Formula & Symmetry & Case & observed & Theory & Calculated direct gap E$_g$,dir [eV] \\
\hline
rock-salt potassium chloride & - & - & band gap = 8.7 eV (single crystal, direct) & PBE0@PBE & 7.370 \\
rhombohedral AlBP$_2$ & R3m & - & - & rev-vdW-DF2 & 1.481 \\
rhombohedral GeC (germanium carbide) & R$\bar{3}$m & +2.4% [0001] uniaxial strain & - & HSE06@PBE & 2.688 \\
zinc-blende aluminium phosphide & - & at 6 GPa & AlP (F-43m) at ambient pressure: smallest direct gap = 3.56 eV (300 K) & GW (G₀W₀@LDA) & 4.562 \\
rhombohedral MgGeN$_2$ (magnesium germanium nitride) & R3m & - & MgGeN2 (Pna21): band gap = 4.28 eV (film, optical transmittance) & r²SCAN & 0.568 \\
cubic PtZrGe & F$\bar{4}$3m & at 12 GPa & - & HSE06@PBE & 2.529 \\
BAs & F-43m & on the lattice of BP & unstrained BAs (zinc blende, F-43m): smallest direct gap = 4.12 eV (300 K, spectroscopic ellipsometry) & GW (G₀W₀@PBE) & 4.378 \\
InGaN2 & P3m1 & on the lattice of InAlN2 & In0.5Ga0.5N (alloy, wurtzite, P63mc): band gap = 1.75 eV (film, 295 K, optical absorption) & PBE0 & 2.264 \\
cubic CoVSi & F$\bar{4}$3m & - & - & GGA-PBE & 1.029 \\
w-boron nitride & - & [11$\bar{2}$0], [0001] shear strain component = +1.5% & BN (hexagonal (layered), P63/mmc): smallest direct gap = 6.42 eV (film, 300 K, photocurrent excitation spectroscopy) & non-SCC DFTB (tight binding) & 8.794 \\
rock-salt NaF & Fm-3m & - & band gap = 11.5 eV & mBJ & 11.11 \\
rhombohedral AlGaN$_2$ & R3m & at 3 GPa & - & HSE06@PBE & 4.156 \\